compound; symmetry; system; functional; remark; result; experiment
orthorhombic ordered YP0.25Sb0.75; Cmmm; -; r²SCAN; -; V/N 28.1 Å3/atom; -
Sr4BaS5; I4/mmm; -; r²SCAN; -; "frequency of the lowest Γ-point optical mode (negative values denote imaginary frequencies) 48.08 1/cm; mean high-frequency relative permittivity 4.298; long-wavelength index of refraction (isotropic average) 2.073; birefringence n_∥ − n_⊥ relative to the optic axis -0.002"; -
tetragonal Mo3Pt2Cu3; P-4m2; -; PET-OMat-S (machine-learned potential); -; V/N 14.3 Å3/atom; -
monoclinic zinc tungsten oxide; -; uniaxially strained by -1% along [010]; DD-RSH-CAM; -; calculated band gap 5.72 eV; -
monoclinic ordered Al0.25Ga0.75P0.25As0.25Sb0.5; Pm; -; LDA; -; V/N 24.3 Å3/atom; -
MgPb4S4Se; C2/m; -; PET-OMAD-S (machine-learned potential); -; V/N 24.6 Å3/atom; -
orthorhombic Ca2SnO4 (dicalcium stannate); Pbam; at a pressure of 6 GPa; HSE06; -; calculated direct band gap 4.845 eV; Ca2SnO4 (Pbam) at ambient pressure: band gap = 5.05 eV
tetragonal Cs4TlCl5; I4; under uniaxial strain of +2.4% in the [100] direction, other dimensions fixed; PBEsol; without LO-TO splitting; top zone-centre optical mode 122 1/cm; -
orthorhombic ordered K0.25Rb0.75F2; Immm; -; PBEsol; -; V/N 18.0 Å3/atom; -
rhombohedral Na3TeO3F3; R3; at a pressure of 3 GPa; MACE-MPA-0+D3(BJ) (machine-learned potential); -; V/N 13.0 Å3/atom; -
rhombohedral Bi2S2Se; R-3m; under uniaxial strain of +1.6% in the [1-100] direction, other dimensions fixed; r²SCAN+D3(BJ); -; calculated direct band gap 1.078 eV; -
monoclinic Ni4HgSb; C2/m; -; MACE-MPA-0 (machine-learned potential); without LO-TO splitting; top zone-centre optical mode 185 1/cm; -
orthorhombic CsCu2VS4; Ama2; -; optPBE-vdW; -; calculated band gap 1.12 eV; -
triclinic Li2TlBiI4Br2; P1; -; PBEsol; -; "hole effective mass (harmonic mean over directions) 0.623 mₑ; G_VRH 6.91 GPa; VRH-averaged elastic modulus E 17.50 GPa; Poisson's ratio (Voigt–Reuss–Hill average) 0.267; longitudinal sound speed in the polycrystalline material 2.081 km/s"; -
tetragonal BaZn2GeAl; I4mm; cell parameters taken from BaZn2GeSi; LDA; -; DOS within ~0.2 eV of E_F 0.341 states/eV per atom; -
Sr4MnCuO6; C2/m; -; LDA; -; maximum atom-resolved spin moment 3.069 μ_B; -
trigonal InGaAlN3; P3m1; -; r²SCAN; -; formation energy per atom -0.69 eV atom⁻¹; -
MgHgO2; Pmmn; -; mBJ; -; calculated direct band gap 0.751 eV; -
rhombohedral YNiGa2; R-3m; -; PBEsol; -; "elastic constant C13 57.12 GPa; elastic constant C33 136.9 GPa; elastic constant C44 58.93 GPa; Drude ħω_p (rms average over x, y and z) 4.556 eV; ħω_p,ab 5.193 eV; ħω_p,c 2.889 eV"; -
rhombohedral barium metatitanate; -; -; PBEsol; -; "length of lattice vector a 5.635 Å; unit cell dimension c 6.923 Å; theoretical density 6.102 g/cm3; average nearest-neighbor distance ⟨d_NN⟩ 2.063 Å; d_min(Ba–first shell) 2.760 Å; longest Ba–neighbour distance in the first coordination sphere 2.888 Å"; "a = 5.656, c = 6.951 Å (rhombohedral, hexagonal axes); BaTiO3 (tetragonal, P4mm): density = 6000 kg/m³"
hexagonal TiZnAl; P-6m2; -; HSE06; -; formation energy per atom -0.32 eV atom⁻¹; -
hexagonal BaPdAs; P-6m2; -; r²SCAN; -; V/N 26.2 Å3/atom; -
monoclinic ordered Cs0.5Rb0.5AsF4; C2; -; HSE06; doubtful: it includes the strain energy of another functional's geometry; mixing enthalpy with respect to C2 CsAsF4 and C2 RbAsF4 0.386 meV per atom; -
zircon scandium orthovanadate; -; -; PBEsol; -; V/N 11.6 Å3/atom; volume = 11.72 Å³/atom (diffraction)
monoclinic SnSiGe3O9; C2; -; HISS; doubtful: the cell and its end members may not have kept one structure; mixing enthalpy with respect to C2 SnGe4O9 and C2 SnSi4O9 25.88 meV per atom; -
orthorhombic ordered In0.75Al0.25P0.75As0.25; Amm2; -; revTPSS; doubtful: it includes the strain energy of another functional's geometry; formation energy per atom -0.24 eV atom⁻¹; -
cubic VPtGa; F-43m; cell parameters taken from NbPtGa; TPSSh; -; calculated band gap 0.82 eV; -
cubic HfPdGe; F-43m; cell parameters taken from TiPdGe; HSE06; -; calculated direct band gap 2.098 eV; -
trigonal ordered In0.375Ga0.625Sb; P3m1; -; r²SCAN+D3(BJ); -; V/N 30.7 Å3/atom; -
Mg2Zn3STe4; R3m; +0.5% biaxial strain in the (11-20) plane; PBEsol; doubtful; low-frequency dielectric constant 10.1; -
hexagonal Ti4AgSiN2; P-6m2; -; r²SCAN; -; room-temperature resistivity 32.2 uOhm cm; -
orthorhombic ordered Mo0.5W0.5Si2; Cmmm; -; PET-MAD-S 1.6 (machine-learned potential); -; formation energy per atom -0.39 eV atom⁻¹; -